[PW91] wüstite (iron(II) oxide): density of states within about 0.2 eV of the Fermi level = 0.674 states/eV per atom, mean Fermi velocity = 3.039 10⁵ m/s, spin polarisation near the Fermi level = -99.26 %, largest spin moment on one atom = 3.543 μB [experiment: ordered moment = 4.03 μB (for Fe, for the composition Fe₀.₉₉O, at 8 K, by neutron diffraction, on a powder)]
[DFT (PBE)] ordered Mg0.5Zn0.5O (#123): static permittivity = 17.7
[DFT (PBE)] PtNi3Ti2Si2 (#6): density of states within about 0.2 eV of the Fermi level = 0.473 states/eV per atom
[HSE06+D3(BJ)] Zn3InAlO6 (#160), uniaxial strain ε = +1% along [0001]: calculated band gap = 3.04 eV
[DFT (PBE)] LaSb2As3 (#187): energy of formation = -0.33 eV per atom
[DFT (PBEsol)] Ca3Mn2O7 (#63), -1.2% equibiaxial strain in (001): volume = 10.8 Å³ per atom [experiment: unstrained Ca3Mn2O7 (Cmcm): volume = 11.21 Å³/atom (diffraction)]
[PET-OMAD-S+D3(BJ) (machine-learned potential)] In2Ga3AlSb6 (#156): shear modulus (Hill average) = 23.26 GPa, Young's modulus (Hill average) = 60.52 GPa, elastic constant C11 = 85.87 GPa, elastic constant C12 = 34.77 GPa, elastic constant C13 = 29.46 GPa, elastic constant C33 = 96.54 GPa
[DFT (PBEsol)] Mg3InAlO6 (#160), P = 10 GPa: lattice constant a = 3.253 Å, lattice constant c = 40.07 Å, density = 4.216 g/cm³, mean distance to the nearest neighbour = 1.935 Å, mean distance from the Mg site to its 4 nearest neighbours = 1.943 Å
[DFT (PBEsol)] Fe3Co2Pt (#164): density of states within about 0.2 eV of the Fermi level = 1.061 states/eV per atom, spin polarisation near the Fermi level = -72.90 %, largest spin moment on one atom = 2.761 μB
[SevenNet-0 (machine-learned potential)] FeCoNi2 (F-43m), at 3 GPa: volume = 10.7 Å³ per atom
[PET-OMat-S (machine-learned potential)] CuAu3 (Pm-3m): shear modulus (Hill average) = 23.52 GPa, Young's modulus (Hill average) = 66.77 GPa, elastic constant C11 = 157.6 GPa, elastic constant C12 = 128.5 GPa, elastic constant C44 = 32.41 GPa, Poisson's ratio (Hill average) = 0.419
[PBE+D3(BJ)] InGa3Se3S (#156): calculated smallest direct gap = 0.693 eV